Calculated properties

Compound & Symmetry & System & Theory & Remark & Result & measured \\
\hline
hexagonal ZrMoS₄ & P6̄m2 & +1.6% uniaxial strain along [0001], other dimensions held & PBE+D3(BJ) & - & mean distance to the nearest neighbour 2.486 Å; shortest distance from Zr to its first shell of neighbours 2.526 Å; longest distance from Zr to its first shell of neighbours 2.526 Å & - \\
Al2AsSb & R3m & - & PBE & - & lowest optical phonon at the zone centre (negative if imaginary) 60.28 cm⁻¹ & - \\
monoclinic PtNiSi & Pm & - & PBEsol & - & density 12.25 g/cm³; mean distance to the nearest neighbour 2.311 Å; lattice constant a 6.070 Å; lattice constant b 3.482 Å; lattice constant c 6.134 Å; β of the conventional cell 117.8 ° & - \\
monoclinic Gd₂GaAlO₆ & Cm & - & MACE-MPA-0 (machine-learned potential) & - & bulk modulus 140 GPa & - \\
cubic HgF₂ & - & - & CHGNet 0.3.0 (machine-learned potential) & - & volume 14.9 Å³ per atom & volume 14.17 Å³/atom (diffraction) \\
CuPt-ordered GaAlAs₂ & - & +3% uniaxial strain along [1-100], other dimensions held & PBE+D3(BJ) & - & energy relative to the unstrained cell 8.211 meV/atom; uniaxial stress, positive in tension 3.772 GPa & - \\
trigonal MoSeS & P3̄m1 & - & r2SCAN+D3(BJ) & - & volume 19.1 Å³ per atom & - \\
fluorite-type PtSn₂ & - & -2.4% biaxial strain in the (001) plane & PBE & without LO-TO splitting & highest zone-center phonon 148 cm⁻¹ & - \\
GeBi2Se2Te2 & - & sheet & PBEsol & - & theoretical band gap 0.42 eV & - \\
hexagonal WMo₂N₃ & P6₃/mmc & - & PET-MAD-S 1.6 (machine-learned potential) & - & volume 10.0 Å³ per atom & - \\
Al8P5As3 & Pm & - & PBE0@PBE & - & theoretical band gap 3.04 eV & - \\
monoclinic In₂GaAl₃As₆ & Cm & - & LDA & - & volume 24.1 Å³ per atom & - \\
tetragonal KLaZr₂Se₆ & P4/mmm & - & r2SCAN & - & volume 28.4 Å³ per atom & - \\
cubic MgSnO₃ & Pm3̄m & - & GW (G0W0 from PBE) & - & theoretical smallest direct gap 3.203 eV & - \\
orthorhombic SrFeF₄ & Cmc2₁ & - & PBE+U & - & largest spin moment on one atom 3.770 μB & - \\
trigonal HfSi₂C₃ & P3m1 & - & rVV10 & - & formation energy 0.45 eV per atom & - \\